Benchmark for KPb2P5O15 (Pc)

Volume
- experiment: 14.07 Å³/atom (296 K, diffraction)
- calculated, DFT (r2SCAN): 14.02 Å³/atom